DFT results

| crystal | space group | system | theory | remark | result | experiment |
|---|---|---|---|---|---|---|
| NbN | Fm-3m | on the lattice of HfN | PBE+SOC | - | near-Fermi-level density of states (DOS, window half-width ≈ 0.2 eV) 0.570 states/eV per atom; Fermi velocity averaged over the Fermi surface 7.350 10⁵ m/s; G_VRH 91.79 GPa; VRH-averaged elastic modulus E 240.2 GPa; second-order elastic constant C11 413.7 GPa; second-order elastic constant C12 106.8 GPa | unstrained NbN (Fm-3m): shear modulus 165 GPa (Voigt average of elastic constants measured by neutron scattering), C11 608 GPa (295 K, neutron scattering), C12 134 GPa (295 K, neutron scattering); unstrained NbN (cubic, Fm-3m): Young's modulus 360 GPa (298 K) |
| HfTa2NbC4 | R3m | - | PBEsol | - | near-Fermi-level density of states (DOS, window half-width ≈ 0.2 eV) 0.292 states/eV per atom | - |
| MgCNi3 | Pm-3m | at 3 GPa | PBEsol | - | near-Fermi-level density of states (DOS, window half-width ≈ 0.2 eV) 0.848 states/eV per atom | - |
| Th2SbN2 | I4/mmm | at 2 GPa | PBEsol+SOC | - | near-Fermi-level density of states (DOS, window half-width ≈ 0.2 eV) 0.222 states/eV per atom | - |
| B2 MnPd | Pm-3m | - | revPBE | not the ground state | near-Fermi-level density of states (DOS, window half-width ≈ 0.2 eV) 0.516 states/eV per atom; Fermi velocity averaged over the Fermi surface 6.620 10⁵ m/s; spin polarization around the Fermi energy -36.85 %; maximum spin magnetic moment on a single atom 4.199 μB | MnPd (P4/mmm): ordered moment 4.4 μB (for Mn, neutron diffraction) |
| NiCuAl | I4mm | - | PBEsol | - | near-Fermi-level density of states (DOS, window half-width ≈ 0.2 eV) 0.447 states/eV per atom; Fermi velocity averaged over the Fermi surface 6.520 10⁵ m/s | - |
| SnWS2Se2 | - | sheet | optB86b-vdW | doubtful | near-Fermi-level density of states (DOS, window half-width ≈ 0.2 eV) 0.311 states/eV per atom | - |
| Pt2Al3 | P-3m1 | at 10 GPa | r2SCAN | - | near-Fermi-level density of states (DOS, window half-width ≈ 0.2 eV) 0.157 states/eV per atom; melting point 1880 K | Pt2Al3 (P-3m1) at ambient pressure: melting point 1800 K (thermal analysis) |
| IrMoO5 | Amm2 | - | PBEsol | doubtful | near-Fermi-level density of states (DOS, window half-width ≈ 0.2 eV) 0.262 states/eV per atom | - |
| YCu | Pm-3m | - | PBE | - | near-Fermi-level density of states (DOS, window half-width ≈ 0.2 eV) 0.597 states/eV per atom; Fermi velocity averaged over the Fermi surface 5.740 10⁵ m/s | - |
| L12 Cu3Ag | - | biaxial ε_∥ = +2%, (001) plane | AM05 | doubtful | near-Fermi-level density of states (DOS, window half-width ≈ 0.2 eV) 0.268 states/eV per atom | - |
| InAlTe3 | Cm | - | revPBE+D3(BJ) | - | near-Fermi-level density of states (DOS, window half-width ≈ 0.2 eV) 0.268 states/eV per atom | - |
| La2AuAgAl6 | P4mm | - | PBE | - | near-Fermi-level density of states (DOS, window half-width ≈ 0.2 eV) 0.257 states/eV per atom | - |
| Ta3Nb2C5 | C2/m | +2% uniaxial strain along [010] | vdW-DF | - | near-Fermi-level density of states (DOS, window half-width ≈ 0.2 eV) 0.338 states/eV per atom | - |
| Cu2NCl | C2 | - | PBE+D3(BJ) | - | near-Fermi-level density of states (DOS, window half-width ≈ 0.2 eV) 0.431 states/eV per atom; Fermi velocity averaged over the Fermi surface 3.636 10⁵ m/s | - |
| Sr2TiRuO6 | P4/mmm | +2.4% biaxial strain in the (100) plane | r2SCAN | - | near-Fermi-level density of states (DOS, window half-width ≈ 0.2 eV) 0.136 states/eV per atom; spin polarization around the Fermi energy -78.39 %; maximum spin magnetic moment on a single atom 1.427 μB; strain energy per atom 16.12 meV per atom; mean in-plane stress σ_∥ (positive = tensile) 8.751 GPa | - |
| Sr2ZrRuO6 | P4/mmm | - | r²SCAN+rVV10 | doubtful | near-Fermi-level density of states (DOS, window half-width ≈ 0.2 eV) 0.222 states/eV per atom; maximum spin magnetic moment on a single atom 1.601 μB | - |
| HgPSe2 | R-3m | at 1 GPa | r2SCAN | - | near-Fermi-level density of states (DOS, window half-width ≈ 0.2 eV) 0.455 states/eV per atom; Fermi velocity averaged over the Fermi surface 7.178 10⁵ m/s | - |
| W2O3S3 | Cmm2 | at 4 GPa | PBEsol | doubtful | near-Fermi-level density of states (DOS, window half-width ≈ 0.2 eV) 0.157 states/eV per atom | - |
| WReSnSe6 | Cm | +2% biaxial strain in the (001) plane | PBE+D3(BJ) | - | near-Fermi-level density of states (DOS, window half-width ≈ 0.2 eV) 0.355 states/eV per atom; strain energy per atom 5.623 meV per atom; mean in-plane stress σ_∥ (positive = tensile) 2.063 GPa | - |
| ordered Ta0.5Nb0.5Si | R-3m | - | PBEsol | - | near-Fermi-level density of states (DOS, window half-width ≈ 0.2 eV) 0.635 states/eV per atom; Fermi velocity averaged over the Fermi surface 5.019 10⁵ m/s | - |
| ScTaPtZn | P4mm | - | PBE | - | near-Fermi-level density of states (DOS, window half-width ≈ 0.2 eV) 0.697 states/eV per atom; Fermi velocity averaged over the Fermi surface 3.717 10⁵ m/s | - |
| MoVS4 | P-6m2 | - | PBE+D3(BJ) | - | near-Fermi-level density of states (DOS, window half-width ≈ 0.2 eV) 0.317 states/eV per atom; spin polarization around the Fermi energy -35.64 %; maximum spin magnetic moment on a single atom 0.677 μB | - |
| LaTiO2Te | P4/mmm | - | LDA | - | near-Fermi-level density of states (DOS, window half-width ≈ 0.2 eV) 0.445 states/eV per atom | - |
| Hf4AuCu | C2/m | biaxially strained by -3% in the (001) plane, cell otherwise fixed | PBEsol | - | near-Fermi-level density of states (DOS, window half-width ≈ 0.2 eV) 0.477 states/eV per atom; strain energy per atom 35.83 meV per atom; mean in-plane stress σ_∥ (positive = tensile) -10.77 GPa | - |
| AgAuCuSn | P3m1 | biaxial ε_∥ = -1%, (0001) plane | LDA | - | near-Fermi-level density of states (DOS, window half-width ≈ 0.2 eV) 0.401 states/eV per atom; Fermi velocity averaged over the Fermi surface 8.907 10⁵ m/s | - |
| CuNiF4 | Cmmm | - | WC | - | near-Fermi-level density of states (DOS, window half-width ≈ 0.2 eV) 0.713 states/eV per atom; spin polarization around the Fermi energy -94.60 %; maximum spin magnetic moment on a single atom 1.737 μB | - |
| rutile ruthenium oxide | - | biaxial ε_∥ = -1.2%, (001) plane | PBEsol | - | near-Fermi-level density of states (DOS, window half-width ≈ 0.2 eV) 0.533 states/eV per atom; strain energy per atom 4.106 meV per atom; mean in-plane stress σ_∥ (positive = tensile) -5.315 GPa | - |
| CdCu3O4 | - | freestanding sheet | RPBE | - | near-Fermi-level density of states (DOS, window half-width ≈ 0.2 eV) 0.335 states/eV per atom | - |
| TaNbN2 | P-6m2 | +1.5% biaxial strain in the (0001) plane | rev-vdW-DF2 | - | near-Fermi-level density of states (DOS, window half-width ≈ 0.2 eV) 0.200 states/eV per atom; Fermi velocity averaged over the Fermi surface 4.766 10⁵ m/s | - |
| Pt2CuIn | P4/mmm | - | r2SCAN | - | near-Fermi-level density of states (DOS, window half-width ≈ 0.2 eV) 0.261 states/eV per atom; Fermi velocity averaged over the Fermi surface 6.768 10⁵ m/s | - |
| NbWS2Se2 | P3m1 | - | LDA (VWN) | - | near-Fermi-level density of states (DOS, window half-width ≈ 0.2 eV) 0.465 states/eV per atom | - |